When HfVO4 (Cmmm) (at 4 GPa) is calculated with PBEsol, the computed band gap is 0.00 eV.

We ran r²SCAN on O₆Pb₂SnZr (P4mm) (same cell size and shape as Pb₂ZrTiO₆) and found that its computed band gap is 2.80 eV.

When GeNiPd (P4/nmm) (same cell size and shape as IrPdGe) is calculated with PBE, the computed band gap is 0.00 eV.

When AlAs₃Ga₂ (I4̄m2) is calculated with GW (G0W0 from PBE), the computed band gap is 1.41 eV.

We ran GLLB-SC on a 2D sheet of SSeSn (uniaxial strain of +2.4% parallel to the shortest primitive vector, no Poisson relaxation) and found that its computed band gap is 1.80 eV.

When NbTe₄W (P6̄m2) (uniaxial strain ε = +0.5% along [11̄00]) is calculated with rev-vdW-DF2, the computed band gap is 0.00 eV.

When ZnS (P3m1) is calculated with HSE06@PBE, the computed band gap is 3.43 eV. In the lab, ZnS (phase not stated) shows a band gap of 3.54 eV (298 K).

We ran HSE06@PBE on WGeO4 (Pnna) (-0.5% biaxial strain in the (010) plane) and found that its computed band gap is 2.26 eV.

When CaO₃Pb (I4/mcm) is calculated with HSE06@PBE, the computed band gap is 0.96 eV.

We ran PBEsol on BiSe₂Tl (R3̄m) (+2% (0001) biaxial strain, out-of-plane dimension fixed) and found that its computed band gap is 0.00 eV.

We ran GW (G0W0 from PBE) on ordered Mg₀.₅Zn₀.₅O (P4̄m2) (biaxially strained by +1% in the (001) plane) and found that its computed band gap is 3.56 eV. As measured, Mg0.5Zn0.5O (alloy) has a band gap of 4.5 eV (film).

When wurtzite AlP (P63mc) (+2% uniaxial strain along [11-20]) is calculated with HSE06, the computed band gap is 2.38 eV. When unstrained AlP (zinc blende, F-43m) is measured, the band gap is 2.43 eV (298 K).

We ran PBE on BiO₃Sc (P3m1) and found that its computed band gap is 1.49 eV.

When alpha-PbO2-type O₂Ti is calculated with PBEsol0, the computed band gap is 4.93 eV. Experimentally, O2Ti (Pbcn) has a band gap of 3.18 eV (powder, nanostructure, valence-loss EELS and UV-VIS diffuse reflectance).

We ran LDA on Co2NiCu (I4/mmm) and found that its computed band gap is 0.00 eV.

When Nb2WMo2 (R-3m) (-1% biaxial strain in the (0001) plane) is calculated with r²SCAN, the computed band gap is 0.00 eV.

When ordered PbS₀.₂₅Se₀.₇₅ (Pm) (2 GPa) is calculated with LDA (VWN) (remark: doubtful: the gap is so narrow that the bands may be crossed or inverted), the computed band gap is 0.09 eV.

We ran PBEsol on GeMoSi₅W₂ (Cm) (biaxially strained by +2% in the (001) plane) and found that its computed band gap is 0.00 eV.

When Al5C3N (P63/mmc) (-1% uniaxial strain along [0001]) is calculated with PBE0@PBE, the computed band gap is 3.08 eV. In experiments on unstrained Al5C3N (alloy, P63/mmc), the band gap is 2.2 eV.

We ran PBE+D3 on wurtzite GaN (biaxially strained by +3% in the (112̄0) plane) and found that its computed band gap is 1.25 eV. In the lab, unstrained GaN (wurtzite, P63mc) shows a band gap of 3.42 eV.

When Mg₂O₃Zn (I4/mmm) (+1.5% [001]/[110] shear strain) is calculated with PBE, the computed band gap is 2.45 eV.

We ran PBE on AlMo₂W (P2/m) (biaxially strained by +1.6% in the (100) plane) and found that its computed band gap is 0.00 eV.

We ran r²SCAN on BrGaS (Pmmn) and found that its computed band gap is 1.75 eV.

We ran SCAN on N₂RuW (Pmm2) and found that its computed band gap is 0.00 eV.

We ran HSE06@PBE on a 2D sheet of S₃Sb₂ (biaxial strain ε_∥ = +1.5%) and found that its computed band gap is 1.72 eV.

We ran r²SCAN on HgS₃Zn₂ (P3m1) (biaxially strained by +0.5% in the (0001) plane) and found that its computed band gap is 0.78 eV.

We ran GW (G0W0 from PBE) on ordered BaZr₀.₅Ti₀.₅O₃ (P4mm) and found that its computed band gap is 4.10 eV. Measurements on BaZr0.5Ti0.5O3 (alloy, Pm-3m) find a band gap of 3.3 eV (diffuse reflectance).

When ferroelectric LiO₃Ta (R3c) (uniaxial strain ε = -0.75% along [112̄0]) is calculated with HSE06@PBE, the computed band gap is 5.63 eV. When unstrained LiO3Ta (R3c) is measured, the band gap is 4.71 eV (UV absorption edge).

We ran TPSS on Pt₅S₄ (P2₁/c) and found that its computed band gap is 0.00 eV.

When B₃InN₄ (Imm2) (3 GPa) is calculated with LAK, the computed band gap is 0.00 eV.

When Na2LiScCl6 (Fm-3m) is calculated with HSE06, the computed band gap is 5.28 eV.

When Ge2C3 (R3m) (on the lattice of Si2C3) is calculated with LDA, the computed band gap is 0.00 eV.